Simulation summary

According to DFT (LDA), YInSe2 in R3m (remark: doubtful: it includes the strain energy of another functional's geometry) has a heat of formation of -1.25 eV atom⁻¹. According to hybrid DFT (HSE06), Pd₃Au₃Cu₃InSn₂ in P1̄ has a heat of formation of -0.32 eV atom⁻¹. According to optB88-vdW, V₃WSi₂C₂ in P3m1 (remark: doubtful: it includes the strain energy of another functional's geometry) has a heat of formation of -0.40 eV atom⁻¹. Experiment gives InSe (R3m) a formation enthalpy of -118 kJ/mol (powder, 298 K, standard enthalpy from Barin's thermochemical tables). According to r2SCAN+D3(BJ), epsilon-indium(II) selenide has a heat of formation of -0.67 eV atom⁻¹. According to DFT (PBEsol), Na₂HfBrI₅ in I4mm has a heat of formation of -1.25 eV atom⁻¹. According to AM05+SOC, YRhInGa₄ in P4/mmm (remark: doubtful: it includes the strain energy of another functional's geometry) has a heat of formation of -0.59 eV atom⁻¹. At the DFT (PBEsol) level, CaGeIn₄S₈ in R3m shows a heat of formation of -0.72 eV atom⁻¹. According to DFT (PBEsol), SrAgAuGe₂ in I4̄m2 has a heat of formation of -0.47 eV atom⁻¹.